{"compound": "barium magnesium fluoride (BaMgF4)", "space_group": "Cmcm", "system": "uniaxial strain ε = +3% along [010]", "method": "HSE06", "volume per atom [A^3/atom]": 14.8, "experiment": "unstrained BaMgF4 (Cmc21): volume 14.47 Å³/atom (150 K, diffraction)"}
{"compound": "strontium pyrotantalate (Sr2Ta2O7)", "space_group": "Cmc21", "system": "uniaxial strain ε = -1.5% along [010]", "method": "PBEsol", "volume per atom [A^3/atom]": 13.8, "experiment": "unstrained Sr2Ta2O7 (Cmc21): volume 13.84 Å³/atom (diffraction)"}
{"compound": "CoIrAg14", "space_group": "Cmmm", "method": "PET-OMat-S (machine-learned potential)", "volume per atom [A^3/atom]": 17.2}
{"compound": "Li2AgF3", "space_group": "P-3m1", "system": "at p = 4.5 GPa", "method": "PET-OMAD-S (machine-learned potential)", "volume per atom [A^3/atom]": 9.4}
{"compound": "Ca4Bi2O", "space_group": "I4/mmm", "system": "+1% uniaxial strain along [100]", "method": "PET-MAD-S 1.6 (machine-learned potential)", "volume per atom [A^3/atom]": 26.5}
{"compound": "TaPt3", "space_group": "I4/mmm", "method": "PBEsol", "volume per atom [A^3/atom]": 15.4, "experiment": "TaPt3 (Pmmn): volume 15.39 Å³/atom (diffraction)"}
{"compound": "Mg2ZrGeO6", "space_group": "R3", "method": "r²SCAN", "volume per atom [A^3/atom]": 10.5}
{"compound": "HfZrTi2Pd2", "space_group": "I4/mmm", "system": "I4/mmm chemical order, 80% hetero-pairs", "method": "SevenNet-0 (machine-learned potential)", "volume per atom [A^3/atom]": 18.2}
{"compound": "HfPt2S2Se4", "space_group": "P3m1", "system": "at 1.5 GPa", "method": "HSE06+D3", "volume per atom [A^3/atom]": 20.8}
{"compound": "MgCdSn2O4", "space_group": "Cmmm", "method": "PET-OMat-S (machine-learned potential)", "volume per atom [A^3/atom]": 14.5}
{"compound": "V10FeCo", "space_group": "I4/mmm", "method": "r²SCAN", "remark": "doubtful", "volume per atom [A^3/atom]": 12.8}
{"compound": "HfMn2As2", "space_group": "I4/mmm", "method": "HSE06", "volume per atom [A^3/atom]": 14.5}
{"compound": "RhGe2", "space_group": "Fm-3m", "method": "AM05", "volume per atom [A^3/atom]": 16.7}
{"compound": "Sc4AuAg2Cd", "space_group": "R-3m", "method": "r²SCAN", "volume per atom [A^3/atom]": 20.2}
{"compound": "InNi5", "space_group": "P-62m", "method": "MACE-MPA-0 (machine-learned potential)", "volume per atom [A^3/atom]": 12.4}
{"compound": "Hf3TiCu2", "space_group": "Amm2", "method": "r²SCAN", "volume per atom [A^3/atom]": 17.7}